The (0 0 1) surface of orthorhombic B4Ti3Zn in Pmmm was studied in r²SCAN, where its surface energy equals 2.10 J/m².

trigonal Au2Mg3Sn in P-3m1 was studied in r²SCAN, where its bulk modulus equals 72 GPa.

Within HSE, monoclinic Ag2O4SiZn in Pc is found to have an energy of formation of -1.52 eV per atom.

Within GGA-PBEsol, the (0 4 1) surface of orthorhombic In2Lu2NiSn4 in Cmmm (non-spin-polarized) is found to have a work function of 3.90 eV.

Oxygen in an interstitial position (O(i)) in tetragonal Al6NbZr in P4/mmm was studied in r²SCAN, where its binding energy of one added O atom equals 2.35 eV, its volume that one added O atom takes up equals 5.7 Å³ and its change of the cell's net moment with one O atom added equals 0.00 μB.

Within r²SCAN, a neutral gallium vacancy defect (VGa) in hexagonal Au6Ga4La in P-6m2 is found to have a change of the net moment by a vacancy of 0.00 μB.

YZr4N4 in I4/m was studied in r²SCAN, where its volume equals 14.0 Å³ per atom.

Within r²SCAN, the (100) surface of Ca3Ga2Ge3 in Pnma is found to have a work function of 3.33 eV.

ZnTeO4 in P2/c was studied in HSE, where its calculated least direct gap equals 3.09 eV and its calculated band gap with spin-orbit coupling equals 2.78 eV.

Within r²SCAN, the (1 0 0) surface of cubic N4Nb3Ti in Pm-3m is found to have a surface energy of 1.24 J/m².

The (1 1 1) surface of tetragonal Al2TiZn in P4/mmm was studied in RPBE, where its adsorption energy of O by RPBE equals -1.84 eV, its adsorption energy of CO by RPBE equals -1.39 eV and its adsorption energy of O less that of CO by RPBE equals -0.45 eV.

The (0 1 0) surface of monoclinic Ba5In2O2 in C2/m was studied in r²SCAN, where its adsorption energy of whole NH3 in r2SCAN equals -0.65 eV.

Within HSE06+D3, hexagonal ordered GaSe0.75S0.25 in P-6m2 is found to have a calculated least direct gap of 1.91 eV, a calculated band gap with spin-orbit coupling of 1.82 eV, a density of 4.97 g/cm³ and an energy above competing phases of 4 meV/atom.

orthorhombic Cd2Se3Zn in Imm2 was studied in r²SCANh, where its calculated least direct gap equals 1.75 eV, its density equals 5.49 g/cm³ and its energy above competing phases equals 9 meV/atom. When Cd2Se3Zn (alloy, P63mc) is measured, the band gap is 1.99 eV (295 K, photoluminescence).

Within r²SCAN, against HSE06's band edges, a cobalt substitutional on titanium (CoTi) in brookite titanium dioxide is found to have a defect's donor level, below the conduction-band bottom of 2.93 eV, a defect's acceptor level, above the valence-band top of 1.46 eV and a defect's deepest level, from the nearer band edge of 1.46 eV.

orthorhombic Ga2NiY in Cmcm was studied in r²SCAN, where its shear modulus equals 56 GPa and its Young's modulus equals 141 GPa.